DFT results

When Pb$_{8}$SSe$_{3}$Te$_{4}$ (R-3m) is calculated with rev-vdW-DF2, the average volume per atom is 32.4 Å³/atom.

When V2Ni (Fmmm) (+1% biaxial strain in the (010) plane) is calculated with DFT (PBEsol), the average volume per atom is 12.0 Å³/atom.

We ran r2SCAN meta-GGA on O$_{6}$RuSrTe (P312) (-2.4% uniaxial strain along [0001]) and found that its average volume per atom is 13.9 Å³/atom.

We ran PET-OMAD-S (machine-learned potential) on Cd$_{2}$SeTe (Pmm2) and found that its average volume per atom is 31.1 Å³/atom.

We ran r²SCAN+SOC on AlIn3P3Sb (Pm) (+1.2% uniaxial strain along [100]) and found that its average volume per atom is 26.5 Å³/atom.

We ran DFT (PBEsol) on CdZrO3 (Pnma) and found that its average volume per atom is 12.5 Å³/atom.

We ran PET-OMat-S (machine-learned potential) on Cd$_{2}$Hg$_{3}$S$_{3}$Se$_{2}$ (Imm2) (-1.2% biaxial strain in the (001) plane) and found that its average volume per atom is 27.9 Å³/atom.

We ran r2SCAN meta-GGA on CoNi$_{3}$Pd$_{2}$ (P2/m) and found that its average volume per atom is 12.2 Å³/atom.

We ran r²SCAN+D3(BJ) on AsMg$_{2}$PSe$_{6}$ (R3) and found that its average volume per atom is 24.2 Å³/atom.

When 15R-zinc sulfide (R3m) (+3% biaxial strain in the (0001) plane) is calculated with r²SCAN+D4, the average volume per atom is 20.2 Å³/atom. When unstrained ZnS (15-layer polytype, R3m) is measured, the volume is 19.85 Å³/atom (diffraction).

When C$_{3}$Mo$_{4}$Si (Pmm2) is calculated with HISS+SOC, the average volume per atom is 11.2 Å³/atom.

We ran rVV10 on GeS$_{3}$SeSn (Pm) and found that its average volume per atom is 22.8 Å³/atom.

We ran HSE06 hybrid DFT on As$_{4}$In$_{5}$Sb (R3m) (at 2 GPa) and found that its average volume per atom is 28.8 Å³/atom.

When Au$_{2}$Nb (P6/mmm) (at 4 GPa) is calculated with PET-OMAD-S (machine-learned potential), the average volume per atom is 16.5 Å³/atom. Experimentally, Au2Nb (P6/mmm) at ambient pressure has a volume of 16.89 Å³/atom (diffraction).

We ran WC on RbKCd2As2 (P4mm) and found that its average volume per atom is 27.6 Å³/atom.

We ran BEEF-vdW on HgMg$_{5}$O$_{6}$ (C2/m) and found that its average volume per atom is 10.7 Å³/atom.

We ran DFT (PBEsol) on anti-Ruddlesden–Popper Bi$_{2}$Ca$_{4}$O and found that its average volume per atom is 25.8 Å³/atom.

We ran PET-MAD-S 1.6+D3(BJ) (machine-learned potential) on AlAs$_{2}$Ga (P2$_{1}$/m) and found that its average volume per atom is 22.9 Å³/atom.

When La$_{2}$O$_{8}$TaV (I-4m2) is calculated with PET-OMAD-S (machine-learned potential), the average volume per atom is 16.1 Å³/atom.

When BGa$_{3}$In$_{2}$N$_{6}$ (Pmm2) is calculated with DFT (PBEsol), the average volume per atom is 11.5 Å³/atom.

We ran DFT (PBEsol) on orthorhombic copper germanium selenide (Imm2) (+1% biaxial strain in the (001) plane) and found that its average volume per atom is 21.3 Å³/atom. Experimentally, unstrained Cu2GeSe3 (Cc) has a volume of 21.48 Å³/atom (293 K, diffraction).

We ran r2SCAN meta-GGA on AlBP$_{2}$ (P-4m2) (-1% uniaxial strain along [110]) and found that its average volume per atom is 15.8 Å³/atom.

We ran HISS on CGaSc$_{2}$Zr (P4/mmm) and found that its average volume per atom is 17.7 Å³/atom.

We ran HSE06 hybrid DFT on C$_{2}$NRuW$_{2}$ (Amm2) and found that its average volume per atom is 10.0 Å³/atom.

When Zr2VFe3 (R-3m) (at 16 GPa) is calculated with r²SCAN+rVV10 (remark: doubtful), the average volume per atom is 13.7 Å³/atom.

We ran DFT (PBEsol) on Ti4PtLi (P4/mmm) and found that its average volume per atom is 16.3 Å³/atom.

When Co$_{2}$Fe$_{3}$ (C2/m) (-1.2% biaxial strain in the (001) plane) is calculated with r2SCAN meta-GGA, the average volume per atom is 11.2 Å³/atom.

When AlN$_{2}$Sc (P-4m2) (at 4 GPa) is calculated with WC, the average volume per atom is 12.0 Å³/atom.

We ran r2SCAN meta-GGA on GaKS$_{4}$Si (I-4) and found that its average volume per atom is 24.9 Å³/atom.

When Al$_{3}$BP$_{3}$Sb (P3m1) is calculated with AM05, the average volume per atom is 20.0 Å³/atom.

When Ba$_{2}$IrO$_{4}$ (I4/mmm) (-1% biaxial strain in the (110) plane) is calculated with PET-MAD-S 1.6 (machine-learned potential), the average volume per atom is 15.1 Å³/atom.

When C$_{3}$MoTaW (P-6) is calculated with DFT (PBEsol), the average volume per atom is 10.6 Å³/atom.